Calculations on a neutral Ni vacancy in CoNiSi4 [R-3m] (24-atom cell, from the pure elements) with SevenNet-0 (machine-learned potential) yield a formation energy of 2.0 eV. With PET-OMat-S (machine-learned potential), we obtain for a neutral Se vacancy (V_Se) (site 4 of 4) in MnSb₂Se₄ [P1̄, #2] (28-atom supercell, elemental reference states) (remark: not the ground state; doubtful: it includes the strain energy of another functional's geometry) a formation energy of 1.6 eV. Experiment gives Cr3Si (phase not stated) a work function of 3.23 eV (1400 K, thermionic emission). Calculations on the Cr₃Si (110) surface [Fm3̄m, #225] (6.0 Å thick layer) with DFT (r2SCAN) (remark: doubtful) yield a work function of 4.8 eV. As measured, CoSi (P213) has a work function of 4.87 eV (polycrystal). Calculations on the (001) surface of B20 CoSi [P213] (11.0 Å film) with DFT (r2SCAN) yield a work function of 4.6 eV. When CdTe (F-43m) is measured, the volume is 34.01 Å³/atom (diffraction). Calculations on wurtzite CdTe [P6₃mc, #186] with DFT-PBE yield a volume of 36 Å³/atom. Calculations on a neutral In vacancy (V_In) in Ba₄In₂S₅Te₂ [P4/mbm, #127] (cell size N_atoms = 26) with LAK yield a net spin moment of the cell of 3 μB and a largest spin moment on one atom of 0.432 μB. With PBE+D3(BJ), we obtain for a sheet of HfZrSe4 [P21/m] (1 layer) a calculated smallest direct gap of 0.407 eV. With WC, we obtain for PdGa₅ [I4/mcm, #140] (remark: doubtful) a density of states within about 0.4 eV of the Fermi level of 0.247 states/eV per atom. Calculations on a neutral Si vacancy (site 2 of 2) in HfZrSi2O8 [I-4m2] (36-atom cell, from the pure elements) with DFT-PBE yield a formation energy of 14.7 eV. Calculations on the TiNbO₄ (010) surface [Cmmm, #65] (13.7 Å thick layer) with DFT-PBE yield a surface energy of 0.4 J/m2. Calculations on the HfZrTiN₃ (010) surface [Imm2, #44] (9.0 Å thick layer) with DFT-PBE yield a work function of 2.3 eV. Calculations on a (110) slab of stishovite (SiO₂) (5.9 Å thick layer) with DFT-PBEsol yield a mean distance to the nearest neighbour of 1.703 Å, a distance between the film's outermost nuclei of 5.518 Å and a shortest distance between two atoms of 1.664 Å. Calculations on the AlB2-type ScB₂ (101̄1) surface (10.7 Å thick layer) with DFT (r2SCAN) yield a density of states within about 0.2 eV of the Fermi level of 0.315 states/eV per atom. With revPBE, we obtain for the Na₃PN₂O₆ (010) surface [Imm2, #44] (10.5 Å thick layer) an electron affinity of 2.6 eV. Calculations on the wurtzite BP (101̄0) surface (16.6 Å thick layer) with DFT-PBE yield a surface energy of 1.5 J/m2. Calculations on a neutral Mo-on-Se antisite in Mo2S3Se [P-6m2] (36-atom cell) with rev-vdW-DF2 yield a mean outward shift of the defect site's first shell of neighbours of -0.105 Å and a largest shift of a host atom of 0.117 Å. With DFT-PBEsol, we obtain for Al₄GaB₇N₁₂ [P3m1, #156] an elastic constant C33 of 695.1 GPa, an elastic constant C44 of 139.4 GPa, a highest zone-centre vibration of the computed cell of 1123 cm⁻¹, an energy of mixing from AlB2N3 and AlGa2N3 in the P3m1 structure of 57.53 meV/atom, a Poisson's ratio (Hill average) of 0.241 and a Vickers hardness (empirical estimate) of 25.40 GPa. With DFT-PBE, we obtain for Ba₃SrTaNbO₉ [P3m1, #156] an energy of mixing from Ba3SrNb2O9 and Ba3SrTa2O9 in the P-3m1 structure of -0.449 meV/atom. Calculations on a neutral Hf vacancy (V_Hf) in ordered Hf₀.₅Ti₀.₅O₂ [P2₁, #4] (cell size N_atoms = 24) with r2SCAN+rVV10 yield a net spin moment of the cell of 4 μB and a largest spin moment on one atom of 0.733 μB. Calculations on a F-for-B substitution (F_B) (site 2 of 2) in ThCr₂B₆ [Immm, #71] (16.7% F-doped) with hybrid DFT (HSE06) (remark: doubtful: differences from other cells or methods may come from unequal k-meshes, smearings or other settings) yield a largest spin moment on one atom of 1.831 μB. When bulk TlInSe2 (I4/mcm) is measured, the band gap is 1.1 eV. With hybrid DFT (HSE06), we obtain for the TlInSe₂ (101) surface [I4/mcm, #140] (7.6 Å thick layer) a calculated band gap of 1.8 eV. With DFT-PBEsol, we obtain for ordered In₀.₅Ga₀.₅AlO₃ [P1, #1] (remark: doubtful: it relaxed to a cell whose proportions differ from the given one's by over 8%) a calculated band gap of 2.2 eV. With WC, we obtain for GeTiO₄ [P312, #149] a calculated band gap of 3.9 eV. Calculations on GaAlAsSb [P3m1] with DFT (LDA) yield a hole mass (harmonic mean over directions) of 0.139 m_e, a shear modulus (Hill average) of 35.91 GPa, a Young's modulus (Hill average) of 91.06 GPa, an elastic constant C11 of 119.9 GPa and an elastic constant C12 of 44.24 GPa.